First-principles data

Crystal & Space group & Case & Theory & Remark & Result & observed \\
\hline
palladium nickel silicide (PdNiSi₂) & Pmn2₁, no. 31 & uniaxially strained by +1% along [001], zero transverse strain & PBEsol & doubtful: the average over energy may be far from the value at the Fermi level itself, and can even change the other way & DOS near EF (about ±0.2 eV) 0.297 states/eV per atom & - \\
GeHf₂O₆ & C222, no. 21 & +1.5% (100) biaxial strain & PBE & - & a-axis length 5.915 Å; lattice parameter b 10.28 Å; length of lattice vector c 6.629 Å; volumetric mass density 4.332 g/cm^3; mean nearest-neighbor separation 1.843 Å; shortest Ge–neighbor distance in the first coordination shell 1.762 Å & - \\
beryllium difluoride & Ibam, no. 72 & - & PBE0@PBE & - & computed band gap 11.3 eV & - \\
h-BN & P63/mmc & +1.6% uniaxial strain along [11-20] & HSE06@PBE & - & computed band gap 4.7 eV & unstrained BN (hexagonal, P63/mmc): band gap = 6.4 eV (approximate) \\
InGa₂NAs₂ & P3m1, no. 156 & - & PET-OMAD-S (machine-learned potential) & - & bulk modulus B 73 GPa & - \\
lithium gallium diselenide & R3m, no. 160 & - & SevenNet-l3i5 (machine-learned potential) & - & mean atomic volume 24 Å³/atom & LiGaSe2 (Pna21): volume = 22.98 Å³/atom (diffraction) \\
NbSSe & P-6m2, no. 187 & P-6m2-ordered, unlike-pair fraction 5% & PET-OMat-S (machine-learned potential) & doubtful: it includes the strain energy of another functional's geometry & formation enthalpy -0.9 eV per atom & - \\
ordered CsTa₀.₅Nb₀.₅O₃ & Fm-3m, no. 225 & - & GW (G0W0 from PBE) & - & computed band gap 2.3 eV & - \\